Crystal  Symmetry  Case  Method  Remark  Result  experiment
β-cobalt  -  -  DFT (r2SCAN)  -  density of states within about 0.2 eV of the Fermi level 0.646 states/eV per atom; mean Fermi velocity 5.394 10⁵ m/s; spin polarisation near the Fermi level -60.75 %; largest spin moment on one atom 1.874 μB  Co (cubic close-packed (fcc), nanocrystalline, Fm-3m): ordered moment = 1.8 μB (film, 21.6 nm, for Co, 300 K, SQUID magnetometry)
PdSn  Pm-3m  -  DFT-PBEsol  -  density of states within about 0.2 eV of the Fermi level 0.451 states/eV per atom; mean Fermi velocity 8.311 10⁵ m/s; energy relative to the Pnma structure 171.9 meV/atom  -
B1 cadmium selenide  -  uniaxial strain ε = +1.2% along [111]  SCAN  doubtful  density of states within about 0.2 eV of the Fermi level 0.087 states/eV per atom  -
Au₂PTe₃I₂  Pm  -  LAK  -  density of states within about 0.2 eV of the Fermi level 0.304 states/eV per atom  -
FeSe  Fm-3m  -  r2SCAN+rVV10  not the ground state  density of states within about 0.2 eV of the Fermi level 1.520 states/eV per atom; mean Fermi velocity 1.951 10⁵ m/s; spin polarisation near the Fermi level -76.97 %; largest spin moment on one atom 3.557 μB  -
Ni4Si3Ge  Pm  -2.25% biaxial strain in the (010) plane  DFT-PBEsol  -  density of states within about 0.2 eV of the Fermi level 0.263 states/eV per atom  -
Sb  Im-3m  -  WC  -  density of states within about 0.2 eV of the Fermi level 0.605 states/eV per atom; mean Fermi velocity 14.49 10⁵ m/s  -
MgNb3  Pm-3m  -  DFT-PBEsol  -  density of states within about 0.2 eV of the Fermi level 1.348 states/eV per atom; energy relative to the Pm-3n structure 9.470 meV/atom  -